DFT results

1. Cu₂FeAlO₄ (space group P3̄m1): GAM net magnetization 0.62 μB/atom
2. FeCu₂ (space group Fmmm), +0.75% isotropic strain within the (001) plane: EAM (force field) (remark: not the ground state) volume per atom 12.0 Å^3/atom
3. CoNiAgAl₃ (space group I4/mmm), ordering with I4/mmm symmetry, 100% of pairs unlike: HSE06 hybrid DFT average DOS within approximately ±0.4 eV of the Fermi level 0.395 states/eV per atom
4. TiTa₂Mo (space group Immm): DFT-LDA calculated band gap Eg 0.00 eV
5. C₆Cl₂N₄S₂ (space group P2₁/c), at 4 GPa: HSE06+D3 calculated smallest direct gap 1.827 eV, harmonic average of the effective mass of holes over crystal directions 2.410 m0
6. H₄MnAs₃NS₆ (space group R3), +0.75% isotropic strain within the (0001) plane: r2SCAN+rVV10 me* 0.85 m0
7. strontium aluminum tantalate (space group P4/mmm), ordering with P4/mmm symmetry, 33% of pairs unlike: DFT (PBEsol) onset energy of strong light absorption (abs. coeff. 10/μm) 3.548 eV, reflectance at 589 nm 15.36 %, n(589 nm) 2.289, extinction coefficient k at 589 nm 0.000, n(193 nm) 2.128, extinction coefficient k at 193 nm 0.672
8. D019 Fe₃Ga (space group P6₃/mmc), -1.5% isotropic strain within the (0001) plane: GAM average DOS within approximately ±0.2 eV of the Fermi level 0.967 states/eV per atom, spin polarization ratio near the Fermi energy -59.17 %, largest single-site spin moment (m_max) 2.606 μB, ΔE vs. the undeformed cell 6.375 meV/atom, mean biaxial stress (tension positive) -4.897 GPa; vs lab value: unstrained Fe3Ga (Fm-3m): ordered moment = 1.5 μB (for Fe, 298 K, site A)
9. AgCuCl₆ (space group R3̄): SevenNet-l3i5 (machine-learned potential) (remark: doubtful: it relaxed to a cell whose proportions differ from the given one's by over 8%) E_f -0.21 eV per atom
10. MnNbS₄ (space group P2/m): r2SCAN+D3(BJ) calculated band gap Eg 0.00 eV
11. LaCN₂Cl (space group P2₁/m), -3.6% isotropic strain within the (001) plane: MACE-MPA-0 (machine-learned potential) volume per atom 15.6 Å^3/atom; vs lab value: unstrained LaCN2Cl (P21/m): volume = 15.92 Å³/atom (diffraction)
12. YGaCl6 (space group R-3), on the lattice of BiGaCl6: GLLB-SC harmonic average of the effective mass of holes over crystal directions 2.801 m0
13. C14H18Ag2Cl4As2 (space group C2/m): r2SCAN+D3(BJ) As-site bond length averaged over the 2 nearest neighbours 1.874 angstrom
14. BaInCuS3 (space group Cmcm): MS2 (remark: doubtful: it includes the strain energy of another functional's geometry) E_f -1.08 eV per atom
15. Ga₄Al₄P₅As₃ (space group Pmm2), at 8 GPa: PBE0 calculated smallest direct gap 2.705 eV, median energy of optical transitions 6.173 eV
16. Hf2PtTe6 (space group R-3): r2SCAN+D3(BJ) E_f -0.71 eV per atom